Simulation summary

r2SCAN gives hexagonal Nb3AsTe3 (No. 176) a bulk elastic modulus of 72 GPa.
r2SCAN gives tetragonal W8Ti (No. 139) a bulk elastic modulus of 293 GPa.
r2SCAN+rVV10 gives Li2Sr2Zn (C2/c) a bulk elastic modulus of 18 GPa.
r2SCAN+U predicts that monoclinic CrAlO3 (No. 15) has a bulk elastic modulus of 171 GPa.
r2SCAN+rVV10 gives CaBi2O(BO3)2 (P63/m) a bulk elastic modulus of 88 GPa.
r2SCAN predicts that LiOH (P4/nmm) has a bulk elastic modulus of 22 GPa. In experiments on LiOH (P4/nmm), the bulk modulus is 11.4 GPa (neutron powder diffraction).
r2SCAN+D4 gives trigonal lithium hexafluorozirconate a bulk elastic modulus of 68 GPa.
r2SCAN predicts that monoclinic PtKCs6 (No. 15) has a bulk elastic modulus of 2 GPa.